First-principles data

compound & space group & system & measured & method & remark & result \\
\hline
BaCdO2 & P4/mmm & - & BaCdO2 (Pnma): volume = 16.86 Å³/atom (diffraction) & LDA & - & average volume per atom 16.7 A^3/atom \\
rock salt SrS & - & - & band gap = 4.3 eV (face-centred cubic) & GLLB-SC & - & calculated electronic band gap 4.87 eV \\
B2NP & Pmc21 & - & - & PBE & - & calculated E$_{g}$^dir 1.059 eV \\
15R-SiC & R3m & - & SiC (P3m1): volume = 10.34 Å³/atom (diffraction) & PET-MAD-S 1.6+D3(BJ) (machine-learned potential) & - & average volume per atom 10.2 A^3/atom \\
fcc Ca & - & - & - & LDA & - & D(E) averaged from about 0.2 eV below to about 0.2 eV above E$_{F}$ 1.303 states/eV per atom; average electron speed at the Fermi level 3.434 10⁵ m/s; orientationally averaged unscreened plasma frequency 3.858 eV; bulk resistivity × MFP, directional mean 11.56 10⁻¹⁶ Ω m² \\
rock salt ZrC & No. 225 & - & - & PBE+SOC & - & D(E) averaged from about 0.4 eV below to about 0.4 eV above E$_{F}$ 0.161 states/eV per atom \\
NaNCSe & No. 160 & - & - & WC & - & average volume per atom 21.7 A^3/atom \\
LaPd2Ga2 & I4/mmm & - & - & PET-OMAD-S (machine-learned potential) & doubtful: it relaxed to a cell whose proportions differ from the given one's by over 8% & bulk modulus K 93 GPa \\
ScGaAlN3 & P3m1 & on the lattice of ScInAlN3 & - & PBEsol & - & ⟨d$_{NN}$⟩ 2.177 angstrom; avg. NN distance at the Ga site (6 neighbors) 2.205 angstrom \\
TaTi3C4 & Pm-3m & - & - & PBEsol & - & ρ 7.580 g/cm^3; ⟨d$_{NN}$⟩ 2.169 angstrom; a 4.338 angstrom; average distance d$_{avg}$ from Ta to the 6 nearest atoms 2.169 angstrom; average distance d$_{avg}$ from Ti to the 6 nearest atoms 2.169 angstrom \\
Pt$_{2}$LaB$_{2}$C & No. 139 & - & - & PBEsol & - & electron-phonon resistivity at 300 K 27.1 μΩ cm \\
WGeSi & I4mm & - & - & rSCAN & - & average volume per atom 14.2 A^3/atom \\
CaScGeH & P-6m2 & - & - & LDA & - & D(E) averaged from about 0.2 eV below to about 0.2 eV above E$_{F}$ 0.140 states/eV per atom; Hill-averaged shear modulus G$_{H}$ 28.48 GPa; Young's modulus (Voigt–Reuss–Hill average) 74.32 GPa; ν$_{H}$ 0.305; speed of sound (longitudinal, polycrystalline) 5.275 km/s; speed of sound (shear waves, polycrystal) 2.796 km/s \\
epsilon-ZrH$_{2}$ & No. 139 & - & - & PBEsol & - & in-plane ρλ product 19.83 10⁻¹⁶ Ω m²; ρλ product along [001] 17.85 10⁻¹⁶ Ω m² \\
rock salt KF & - & - & longitudinal speed of sound = 4.64 km/s (298 K), transverse speed of sound = 2.587 km/s (298 K), Debye temperature = 335 K (from measurements near half the Debye temperature) & PBEsol & - & speed of sound (longitudinal, polycrystalline) 4.751 km/s; speed of sound (shear waves, polycrystal) 2.659 km/s; elastic Debye temperature θ$_{D}$ 333.0 K \\
zinc blende AlAs & No. 216 & +4.5% strain applied along the [001] axis & unstrained AlAs (F-43m): volume = 22.67 Å³/atom (diffraction) & LDA & - & average volume per atom 22.7 A^3/atom \\